Simulation summary

Within r²SCAN, AlFS (I4̄m2, #119) is found to have a formation energy from the elements of -2.35 eV atom⁻¹.

Within HSE06, As₄Ga₃GeLa₂NaO₂ (P2₁/m, #11) is found to have a formation energy from the elements of -1.35 eV atom⁻¹.

Within r²SCAN, ScAl3N4 (P63mc) is found to have a formation energy from the elements of -1.64 eV atom⁻¹.

N₃NbSc₂ (P3̄m1, #164) was studied in r²SCAN, where its formation energy from the elements equals -1.90 eV atom⁻¹.

AgCu₃Na₂O₆ (C2/m, #12) was studied in r2SCAN+U, where its formation energy from the elements equals -0.92 eV atom⁻¹.

Al₂B₆Sc (P6/mmm, #191) was studied in r²SCAN, where its formation energy from the elements equals -0.34 eV atom⁻¹.

Within r²SCAN, GeMg₄Ni (P4/nbm, #125) is found to have a formation energy from the elements of -0.20 eV atom⁻¹.

Experiment gives Ni3Sn (P63/mmc) a formation enthalpy of -93.8 kJ/mol. Within OFR2, D019 Ni₃Sn is found to have a formation energy from the elements of -0.16 eV atom⁻¹.

When KNbO3 (orthorhombic perovskite, Amm2) is measured, the formation enthalpy is -1336 kJ/mol (powder, 298 K, oxide melt solution calorimetry with thermochemical cycle). Within r2SCAN+rVV10, rhombohedral KNbO3 (R3m) is found to have a formation energy from the elements of -2.85 eV atom⁻¹.

AsS₄Zr₆ (C2/m, #12) was studied in r²SCAN, where its formation energy from the elements equals -1.41 eV atom⁻¹.

Na₂O₃V (Cmc2₁, #36) was studied in r2SCAN+U, where its formation energy from the elements equals -2.28 eV atom⁻¹.

Within HSE06, Cs₂Cu₂GeSe₄ (Ibam, #72) is found to have a formation energy from the elements of -0.76 eV atom⁻¹.